Computed values

According to HSE, the (100) surface of Ca<sub>2</sub>CuF<sub>8</sub> (#12) (slab thickness = 4.4 Å) has a magnetization M of 0.09 μB per atom.

According to MS1, Na substituting for Al in MgAl2O4 (Cmcm) (25% Na) has a net spin magnetization integrated over the cell of 2 μ_B and a maximum site-projected spin moment of 0.579 μ_B.

At the r2SCAN+SOC level, the (100) surface plane of ErIr2Si2 (I4/mmm) (film thickness 4.0 Å) (remark: doubtful: it includes the strain energy of another functional's geometry) shows a surface energy σ of 2.10 J m⁻².

At the DD-RSH-CAM level, 4H-SnS<sub>2</sub> (#186) shows a calculated largest energy gap near the Fermi level of 2.671 eV and a calculated gap between the highest occupied and lowest unoccupied levels of 2.671 eV. When it is measured, the band gap is 2.22 eV (4-layer polytype, optical absorption).

According to rev-vdW-DF2, the (100) surface of MgTaRh<sub>2</sub> (#139) (slab thickness = 8.4 Å) (remark: doubtful: it includes the strain energy of another functional's geometry) has a surface energy σ of 2.11 J m⁻².

According to r²SCAN, Mn<sub>3</sub>Cr<sub>5</sub>Fe<sub>3</sub>Si<sub>5</sub> (#160) (remark: doubtful) has an a-axis length of 8.112 angstrom, a c-axis length of 9.966 angstrom, a density ρ of 6.428 g/cm^3, a mean nearest-neighbour (NN) spacing of 2.442 angstrom and an average distance from Cr to its 14 nearest neighbors of 2.654 angstrom.

According to r²SCAN, a tin atom occupying an aluminum lattice site (Sn<sub>Al</sub>) (site 1 of 3) in GaAlPSb (#6) (1 of 12 replaced) has an a-axis length of 7.139 angstrom, a lattice parameter b of 4.131 angstrom, a c-axis length of 10.08 angstrom, a doped-site bond distance d<sub>avg</sub>, averaged over the 4 nearest neighbours of 2.652 angstrom and a ΔV/V (per-atom volumes) of 1.078 %.

According to HSE, a thin (100)-oriented layer of HfTiV<sub>2</sub>O<sub>8</sub> (ca. 10 Å thick, in the ordered crystal's own setting) has a magnetization M of 0.17 μB per atom.

According to r²SCAN, a carbon atom occupying a nitrogen lattice site (C<sub>N</sub>) (site 2 of 6) in HfZrTi<sub>4</sub>N<sub>6</sub> (#156) (1 of 24 replaced) has an energy of substitution of 1.42 eV.

According to r²SCAN, a bismuth atom occupying a silicon lattice site (Bi<sub>Si</sub>) in epsilon-FeSi-type NiSi (1 of 16 replaced) has an a-axis length of 4.599 angstrom, a doped-site bond distance d<sub>avg</sub>, averaged over the 7 nearest neighbours of 2.812 angstrom and a ΔV/V (per-atom volumes) of 7.509 %.

According to GGA-PBEsol, Mn substituting for Al (6-fold site) in delta-Al3Ni2 (P-3m1) (1 in 18) has a DOS near E<sub>F</sub> (about ±0.4 eV) of 0.337 states/eV per atom, a spin polarization ratio near the Fermi energy of 2.64 %, a net spin magnetization integrated over the cell of 4.165 μ_B and a maximum site-projected spin moment of 3.400 μ_B.

According to GGA-PBEsol, the (10-10) surface of MgVN<sub>2</sub> (#166) (slab thickness = 5.8 Å) has a surface energy σ of 2.51 J m⁻².

According to HSE, a hafnium atom occupying a zirconium lattice site (Hf<sub>Zr</sub>) in AgFeZr<sub>2</sub>F<sub>11</sub> (#12) (1 of 4 replaced) has a calculated gap between the highest occupied and lowest unoccupied levels of 3.803 eV, a net spin magnetization integrated over the cell of 8 μ_B and a maximum site-projected spin moment of 3.611 μ_B.

At the N12 level, Cs4TlCl5 (I4) shows an average high-frequency dielectric constant of 2.516, a static refractive index n(0) averaged over directions of 1.586 and a birefringence (n<sub>e</sub> − n<sub>o</sub>) of -0.005.

According to AM05, a silver atom occupying a gold lattice site (Ag<sub>Au</sub>) in L12 Au<sub>3</sub>Cu (1 of 24 replaced) has a DOS near E<sub>F</sub> (about ±0.4 eV) of 0.293 states/eV per atom.

According to r2SCAN+SOC, Ti2Ta4Nb (P-1) has a DOS near E<sub>F</sub> (about ±0.4 eV) of 1.321 states/eV per atom.

According to HSE, the (110) surface of WPd2Ag (P4/mmm) (3.9 Å film) has a DOS near E<sub>F</sub> (about ±0.2 eV) of 0.445 states/eV per atom.

At the r²SCAN level, a silver atom occupying a lead lattice site (Ag<sub>Pb</sub>) (site 5 of 6) in Pb<sub>6</sub>S<sub>2</sub>Se<sub>3</sub>Te (#6) (1 of 12 replaced) shows an energy of substitution of 1.73 eV.

At the GGA-PBEsol level, BeZnSe<sub>2</sub> (#26) shows a calculated lowest direct bandgap of 2.334 eV.

At the HSE level, the (001) surface of AlNbO4 (P2/c) (12.2 Å film) shows a CBM depth below vacuum of 3.37 eV.

At the HSE06+D3(BJ) level, Br substituting for Te in Hf3S3Se2Te (P3m1) (1 in 4) shows an energy of substitution of -0.78 eV.

According to r²SCAN, Mg<sub>3</sub>Ga<sub>2</sub>Si<sub>3</sub>N<sub>8</sub> (#81) has an a-axis length of 4.512 angstrom and a c-axis length of 8.476 angstrom.

According to MACE-MPA-0+D3(BJ) (machine-learned potential), a neutral selenium vacancy (V<sub>Se</sub>) (site 3 of 3) in Ga<sub>2</sub>Se<sub>3</sub> (#12) (30-site supercell, μ_Ga at the Ga-rich limit) has a formation energy E<sub>f</sub> of 0.69 eV.

According to optB88-vdW, an atomically thin sheet of Hf<sub>2</sub>TiTe<sub>6</sub> (#12) (layer number N = 1) has a DOS near E<sub>F</sub> (about ±0.2 eV) of 0.333 states/eV per atom.